DFT results

| formula | symmetry | experiment | method | average volume per atom [Å³/atom] |
|---|---|---|---|---|
| Rb5CuCl6 | C2/m | - | r2SCAN+rVV10 | 33 |
| hexagonal WRuB4 | P-6m2 | - | r2SCAN meta-GGA | 9 |
| tetragonal Sr4Ca5 | I4/mmm | - | r2SCAN meta-GGA | 49 |
| tetragonal TlSr2Al2F11 | I4/mmm | - | r2SCAN meta-GGA | 14 |
| GdNpPO | Pmc21 | - | r2SCAN meta-GGA | 23 |
| rhombohedral BaSrTeS | R3m | - | r2SCAN+rVV10 | 35 |
| orthorhombic Ca2GeS4 | Fddd | - | r2SCAN+rVV10 | 25 |
| monoclinic Ba2Ag3In | Cm | - | r2SCAN meta-GGA | 29 |
| LiNbTeO6 | R3 | - | r2SCAN meta-GGA | 11 |
| trigonal RbYHgCl6 | P-31c | - | r2SCAN+rVV10 | 32 |
| rhombohedral Rb3K3PbBr8 | R-3m | - | r2SCAN+rVV10 | 39 |
| rhombohedral SrCa2Mg2In2 | R-3m | - | r2SCAN meta-GGA | 31 |
| ScIrGe | Pnma | - | r2SCAN meta-GGA | 17 |
| orthorhombic BaAg2In10 | Fmmm | - | r2SCAN meta-GGA | 26 |
| Ba2IrAgZn6 | Fm-3m | - | r2SCAN meta-GGA | 24 |
| tetragonal La4Ag3Zn | P4/mmm | - | r2SCAN meta-GGA | 27 |
| monoclinic Fe2RhPt8 | C2/m | - | r2SCAN meta-GGA | 15 |
| orthorhombic BaCa2MnSe4 | Cmcm | - | r2SCAN+rVV10 | 27 |
| tetragonal Ba5Bi2O2 | P4/mmm | - | r2SCAN+rVV10 | 34 |
| Ba4SrTe5 | I4/mmm | - | r2SCAN+rVV10 | 42 |
| orthorhombic Sc5TiIn2 | Amm2 | - | r2SCAN meta-GGA | 22 |
| Ag5Au2Sn | Pbam | - | r2SCAN meta-GGA | 18 |
| HgCd2Cl6 | C2/m | - | r2SCAN+rVV10 | 25 |
| monoclinic CsTlNpSe3 | P21/m | - | r2SCAN+rVV10 | 33 |
| monoclinic ICl5 | Pm | - | r2SCAN+rVV10 | 31 |
| tetragonal Tl2CrCl5 | P4/mmm | - | r2SCAN+U+rVV10 | 28 |
| dellaite (Ca6Si3O11(OH)2) | - | volume 12.45 Å³/atom (diffraction) | r2SCAN meta-GGA | 12 |
| tetragonal Ca2Ag3AuAl4 | P-4m2 | - | r2SCAN meta-GGA | 21 |
| cubic BaCaMgIn | F-43m | - | r2SCAN meta-GGA | 34 |
| monoclinic Rb2La2PaS6 | C2/m | - | r2SCAN+rVV10 | 32 |
| tetragonal Ca2Pt5P2 | P4/mmm | - | r2SCAN meta-GGA | 17 |
| monoclinic BiCdSe2I | C2/m | volume 29.18 Å³/atom (293 K, diffraction) | r2SCAN+rVV10 | 29 |